First-principles data

With r²SCAN, we obtain for Ta2Ni3Ga (P63/mmc) a magnetic moment per atom of 0.4 μB/atom. Calculations on Ga5SnSb3Te (P1) with r²SCAN+rVV10 yield a BTE-calculated LTC along the a axis at room temperature using r2SCAN of 13.26 W m-1 K-1, a lattice thermal cond. κ_latt ∥ b (T = 300 K, r2SCAN, Boltzmann eq.) of 13.98 W m-1 K-1, a lattice contribution to the c-axis thermal conductivity at room temperature from Boltzmann transport theory at the r2SCAN level of 13.87 W m-1 K-1, a phonon MFP at 50% of cumulative κL at room temperature from the Boltzmann transport equation with r2SCAN of 209.6 nm, a direction-averaged phonon thermal conductivity of the isotopically pure crystal at room temperature from the Boltzmann transport equation with r2SCAN of 14.05 W m-1 K-1 and a 4ph scattering rate Γ_4ph normalised by the total rate for heat-carrying modes at room temperature (BTE with r2SCAN force constants) of 11.7 %. Calculations on Ti4GaC2 (Cmcm) with r²SCAN yield a Drude plasma frequency calculated with r2SCAN of 3.39 eV, a r2SCAN resistivity of a square wire of width 8 nm at room temperature of 26.5 micro-ohm cm, a Ziman resistivity ρe-ph at T = 77 K (r²SCAN) of 2.45 micro-ohm cm, a Drude mean free time of electrons at room temperature from the r2SCAN functional of 13.4 fs, a temperature coefficient of the phonon-limited resistivity at room temperature in r2SCAN of 0.443 % per K and a resistivity ratio of the least conductive to the most conductive direction at the r2SCAN level of 2.36. With an optimally tuned hybrid (PBE-based, with a spin-orbit correction), we obtain for Ba(SH)Br (P63mc) an excess of the minimum direct energy gap over Eg as predicted by the optimally tuned hybrid of 0.17 eV. Calculations on Ti2CN (R-3m) with r²SCAN yield a ratio of the second-largest to the largest principal plasma energy of 1, a total solar absorptance of a smooth, flat surface of 47 %, a visible light transmission (VLT) at 10 nm film thickness of 51 %, a localized surface plasmon resonance quality factor −ε1/ε2 at 633 nm of 0.00, a R(633 nm) of 28 % and a 633 nm reflectivity contrast between light polarizations of 1 points. With r²SCAN, we obtain for NaSmTe2 (R-3m) (remark: 4f moments left out) a magnetic moment per atom of 0.0 μB/atom. With r²SCAN+U, we obtain for YMoO3 (Pnma) a wavenumber of the softest optical phonon of 65 cm-1. With the Boltzmann equation for a metal (r²SCAN, scaled by Ziman's formula, with PBEsol's spin-orbit correction), we obtain for Zr6ZnSn (Pm-3) an electrical resistivity due to phonon scattering at 77 K in the Ziman approximation, using r2SCAN with any correction for spin-orbit interaction of 12.39 micro-ohm cm. With HSE, we obtain for CaZn2O3 (Cmc21) a theoretical direct band gap of 3.47 eV. With r²SCAN+rVV10, we obtain for a (0001)-oriented surface of ternary skutterudite Ge3Ir2Se3 (R-3) an E_surf of 1.3 J/m². With HSE, we obtain for TeSe5 (C2) a theoretical direct band gap of 1.02 eV and a theoretical energy gap including spin-orbit interaction of 0.87 eV. With r²SCAN+rVV10, we obtain for CaGd2Te4 (P2/m) a calculated density of 5.91 g cm⁻³, an energy relative to competing phases of 20 meV/atom and an energy of cohesion of 4.68 eV/atom. Calculations on Sc2In4O9 (P-3c1) (temperature: 300, mass of: Sc, mass: 114.8) with Boltzmann equation in r²SCAN, with Sc's mass set to 114.8 yield an average lattice thermal conductivity at room temperature (BTE, r2SCAN) with the atomic mass of one element changed of 13.04 W m-1 K-1, a maximum directional κL at room temperature from the r2SCAN phonon Boltzmann transport equation with one element's mass modified of 13.37 W m-1 K-1, a r2SCAN BTE phonon thermal conductivity κph in the direction of poorest heat conduction at room temperature, with one element assigned a different mass of 12.88 W m-1 K-1, a κ_lat anisotropy ratio (max/min) at room temperature from the r2SCAN phonon BTE with mass substitution on a single element of 1.04, a r2SCAN BTE isotope-pure κph at room temperature, averaged over directions, with one element assigned a different mass of 13.12 W m-1 K-1 and a mean relative phonon linewidth at room temperature (BTE, r2SCAN, one element's mass changed) of 1.96 %. Calculations on a (100)-oriented surface of Zn2PtO4 (Imma) with r²SCAN+rVV10 yield an E_surf of 1.7 J/m². With G0W0 from r²SCAN (with r²SCAN's spin-orbit coupling added), we obtain for LaPS (Pnma) a theoretical direct bandgap Eg,dir (G0W0 with SOC) of 1.37 eV and a theoretical direct QP gap minus fundamental QP gap (G_0W_0, SOC included) of 0.46 eV. With r²SCAN, we obtain for Y2Cu2Ge3 (Cmcm) a r2SCAN resistivity of a square wire of width 8 nm at room temperature, including any spin-orbit correction of 47.9 micro-ohm cm, a r2SCAN Drude scattering time τ of electrons at room temperature, including any SOC correction of 15.6 fs, an electrical resistivity due to phonon scattering at 77 K in the Ziman approximation, using r2SCAN with any correction for spin-orbit interaction of 5.89 micro-ohm cm, a Drude plasma frequency calculated with r2SCAN of 2.95 eV, a phonon-limited TCR at room temperature (r2SCAN, including any SOC correction) of 0.360 % per K and a r2SCAN electrical resistivity anisotropy ratio (max/min, including any SOC correction) of 3.09. With r²SCAN+rVV10, for the best-conducting or the mean polarisation, we obtain for LaGaBiSb (C2221) (remark: above a zero of ε1 at 1.86 eV that is too damped to count) a ħω_p of the lowest plasmon (most conductive polarisation or polarisation average) of 13.96 eV. With r²SCAN, we obtain for L12 VPd3 a modulus of rigidity of 82 GPa and a Young's modulus (Y) of 214 GPa. In the lab, VPd3 (I4/mmm) shows a shear modulus of 75.5 GPa (ultrasonic sound velocities at 10 MHz). With r²SCAN, we obtain for pyrochlore neodymium stannate a cell volume per atom of 14 Å3/atom. Calculations on calcite-type vanadium borate (R-3c) with r²SCAN yield a modulus of rigidity of 94 GPa and a Young's modulus (Y) of 244 GPa. Calculations on Ca5Al2As6 (Pbam) with r²SCAN yield a theoretical EP at the smallest direct gap of 0.03 eV. Calculations on ordered Mg0.4Hg0.2Zn0.4Se (C2) (temperature: 300, grain: 20, mass of: Hg, mass: 65.4) with Boltzmann equation in r²SCAN, with Hg's mass set to 65.4 yield a wave-like tunneling fraction of the lattice thermal conductivity at room temperature from the Boltzmann transport equation in r2SCAN with the mass of one element altered of 2.67 %, a Γ_4ph/Γ_total of heat-carrying phonons at room temperature (r2SCAN, BTE, mass of one element changed) of 23.0 %, a mean free path Λ50 at which the normalized cumulative κ_lat reaches 0.5 (r²SCAN BTE, one element's mass modified, T = 300 K) of 118.9 nm, a lattice thermal conductivity along the a axis at room temperature from the Boltzmann transport equation in r2SCAN with the atomic mass of one element changed of 4.61 W m-1 K-1, a b-axis lattice thermal conductivity at room temperature (BTE, r2SCAN) with the atomic mass of one element changed of 4.04 W m-1 K-1 and a c-axis lattice thermal conductivity at room temperature from the Boltzmann transport equation in r2SCAN with the atomic mass of one element altered of 4.32 W m-1 K-1. Calculations on B2 RhAl (Pm-3m) with r²SCAN yield a calculated density of 8.17 g cm⁻³, an energy relative to competing phases of -177 meV/atom, an energy of cohesion of 5.68 eV/atom and a D(EF) of 0.22 per eV per atom. As measured, it has a density of 8.1 g/cm³ (X-ray). With r²SCANh, we obtain for LuGaO3 (P63cm) a theoretical direct band gap of 4.37 eV, a theoretical energy gap including spin-orbit interaction of 4.31 eV, a calculated density of 8.28 g cm⁻³ and an energy relative to competing phases of 16 meV/atom. In experiments on LuGaO3 (phase not stated), the density is 8.8 g/cm³. With r²SCAN+rVV10, with independent particles, we obtain for As3Te2 (R-3m) (gap: HSE06) a film thickness required to reach an optical density of 3 at 193 nm of 65 nm, a n (film, λ = 193 nm) of 0.84 and an extinction coefficient k of the film at 193 nm of 1.75. Calculations on Al2Te2Se (Cc) (temperature: 300) with Boltzmann equation in r²SCAN+rVV10 yield a directionally averaged lattice thermal conductivity κL at room temperature from the r2SCAN phonon BTE of 4.17 W m-1 K-1, a r2SCAN BTE phonon thermal conductivity κph in the direction of poorest heat conduction at room temperature of 3.72 W m-1 K-1, a r2SCAN Boltzmann-transport lattice thermal conductivity anisotropy (highest/lowest direction) at room temperature of 1.35, an average relative linewidth ⟨Γ/ω⟩ at room temperature from the r2SCAN phonon Boltzmann equation of 0.94 % and a proportion of κL due to wave-like phonon tunnelling at room temperature (Boltzmann equation, r2SCAN) of 1.56 %. With phonons alone in r²SCAN, at 300 K, we obtain for Ni3RhSi4 (Pmn21) an electron λ_mfp (300 K, r2SCAN) of 6.9 nm. Calculations on a (01-18)-oriented surface of Y4TeS2 (R-3m) with r²SCAN+rVV10 yield an E_surf of 0.8 J/m². With r²SCAN, we obtain for Hf5Si4 (P41212) a cell volume per atom of 18 Å3/atom. With r²SCAN+rVV10, we obtain for BaB4S7 (Pmn21) a modulus of rigidity of 57 GPa and a Young's modulus (Y) of 135 GPa. With r²SCAN, we obtain for Ca4As2O9 (P-3c1) a cell volume per atom of 12 Å3/atom. With Boltzmann equation in the hybrid HSE06, we obtain for orthorhombic magnesium silicon nitride (Pna21) (temperature: 300, grain: 1000) a direction-averaged lattice thermal conductivity κ_lat at room temperature from the HSE06 phonon BTE of 58.52 W m-1 K-1, a HSE06-BTE phonon thermal conductivity at room temperature, minimised over all directions of 53.63 W m-1 K-1, a ratio of maximum to minimum directional lattice thermal conductivity at room temperature from the Boltzmann transport equation with HSE06 of 1.14, a HSE06 mean relative line width of the phonon modes at room temperature from the Peierls-Boltzmann equation of 0.42 %, a ratio of coherences' conductivity κC to total lattice thermal conductivity at room temperature (Boltzmann equation, HSE06) of 0.54 % and an average lattice thermal conductivity at room temperature for a grain size of 1000 nm (BTE, HSE06) of 43.89 W m-1 K-1. Experiment gives it a thermal conductivity of 23 W/(m K) (polycrystal, 300 K).